| Compound | Symmetry | System | expt. | Theory | Remark | Result |
|---|---|---|---|---|---|---|
| ScCu2 | I4/mmm | - | - | GGA-PBEsol | - | intrinsic resistivity at 300 K 12.0 micro-ohm cm |
| Ca₂ZnN₂ | I4/mmm, No. 139 | 4 GPa | - | GGA-PBEsol | - | relative volume variation -4.110 % |
| FeSi-type PtAl | - | - | band gap = 0 eV (a metal, no gap) | GGA-PBEsol | - | calculated VBM–CBM gap 0.00 eV |
| hcp Zn | - | - | - | GGA-PBE | doubtful | density of electronic states g(E) within roughly 0.2 eV on either side of the Fermi level 0.195 states/eV per atom; average electron speed at the Fermi level 13.83 10⁵ m/s |
| rhombohedral Al₄C₃ | - | 2 GPa | - | GGA-PBEsol | - | relative volume variation -1.175 % |
| matlockite-type BaFCl | P4/nmm | - | a = 4.394 Å (PbFCl type), density = 4.51 g/cm³ (tetragonal, 291 K) | GGA-PBEsol | - | a 4.359 Å; lattice parameter c 7.188 Å; D_calc 4.664 g/cm³; average nearest-neighbor distance 2.815 Å |
| K3LiBr4 | Pm-3m | - | - | GGA-PBEsol | - | hole effective mass mh* harmonically averaged over directions 1.143 m_0; GH 9.17 GPa; E_VRH 23.45 GPa; maximum zone-centre phonon frequency ω_max of the modelled cell 150.3 cm-1; ν (Hill average) 0.278; longitudinal wave velocity of the polycrystalline aggregate 3.220 km s⁻¹ |
| cubic ZnIn₂S₄ | - | - | - | PET-MAD-S 1.6 (machine-learned potential) | - | κl,avg (300 K) 6.323 W m⁻¹ K⁻¹; directionally averaged lattice thermal conductivity at 300 K without isotope scattering 6.348 W m⁻¹ K⁻¹ |
| NbRuRhAl | P4mm, No. 99 | - | - | r²SCAN | - | volume per atom 14.5 Å³ per atom |
| Heusler NbNi₂Ga | - | - | - | GGA-PBEsol | - | volume per atom 12.9 Å³ per atom |
| ZnO | F4̄3m, No. 216 | uniaxial [110] strain of +1.2% | unstrained ZnO (P63mc): volume = 11.90 Å³/atom (298 K, diffraction) | GGA-PBE | - | volume per atom 12.4 Å³ per atom |
| zinc-blende BeSe | F-43m | - | - | LDA | - | me* 0.34 m_0 |